First-principles data

formula; space group; system; method; remark; result; observed
GaAuNa₂F₆; C2/m, monoclinic; ε_biax = -0.5% in the (100) plane; DFT (r2SCAN); -; electron effective mass 0.87 m_0; -
GaCuMg₆; Amm2, orthorhombic; shear strain of +1.5% between the [100] and [010] directions; MACE-MPA-0 (machine-learned potential); -; "E(ε) − E(0) 0.338 meV atom⁻¹; shear stress 0.358 GPa"; -
Sn₄LiNiLa₂; Amm2, orthorhombic; -; DFT (r2SCAN); -; "mass density 6.968 g cm⁻³; ⟨dNN⟩ 2.754 angstrom; lattice parameter a 4.541 angstrom; b-axis length 4.534 angstrom; c-axis lattice parameter 18.94 angstrom; Sn-site bond distance averaged over the first neighbor shell 2.686 angstrom"; -
ZnNb₅; P4/mmm, tetragonal; -; MS-PBEl; -; near-Fermi-level density of states (DOS, window half-width ≈ 0.2 eV) 1.023 states/eV per atom; -
tetradymite-type Bi₂Te₂Se; -; under uniaxial strain of +4.5% in the [112̄0] direction; DFT (r2SCAN); -; theoretical minimum vertical band gap 0.229 eV; Bi2Te2Se (R-3m): band gap = 0.3 eV (n-type)
Sr₃SiO; Imma, orthorhombic; ε_biax = +0.5% in the (100) plane; DFT (PBEsol); -; mean atomic volume 25.0 Å³ per atom; unstrained Sr3SiO (Pnma): volume = 25.54 Å³/atom (diffraction)
TiBi2Sb; Cmc21; -; MACE-MPA-0 (machine-learned potential); -; lowest q = 0 optical phonon frequency ν_opt (minus sign if imaginary) 37.98 cm^-1; -
AlCdMg₆; P4/mmm, tetragonal; -; PET-OMAD-S (machine-learned potential); without LO-TO splitting; highest Γ-point phonon frequency 267 cm^-1; -
Ca4PtAg; C2/c; +2.4% biaxial strain in the (001) plane; DFT (r2SCAN); -; "first-shell Pt bond distance (max.) 3.361 angstrom; out-of-plane strain normal to (001) -1.489 %"; -
LiYBaSe₃; P2₁/m, monoclinic; -; B1WC; -; theoretical minimum vertical band gap 2.315 eV; -
AgCuP₂O₄; P1, triclinic; -; DFT (r2SCAN); -; electron effective mass 1.61 m_0; -
WVSiGe3; C2; -; DFT (r2SCAN); -; near-Fermi-level density of states (DOS, window half-width ≈ 0.2 eV) 0.497 states/eV per atom; -